Computed values

cubic NbN [Fm$\bar{3}$m]
functional: PBE
volume: 10.8 Å³ per atom
experiment: volume 10.52 Å³/atom (diffraction)

hexagonal PbSrPt$_2$O$_6$ [P$\bar{6}$m2], on the lattice of BaSrPt2O6
functional: HSE06@PBE
computed band gap: 2.34 eV

BaPbHf2O6 [P4/mmm], +1.8% shear strain between [100] and [001]
functional: HSE06@PBE
computed smallest direct gap: 4.938 eV

trigonal Pb$_3$Ge$_2$Si [P3m1]
functional: MACE-MPA-0 (machine-learned potential)
remark: without LO-TO splitting
highest zone-center phonon: 252 cm⁻¹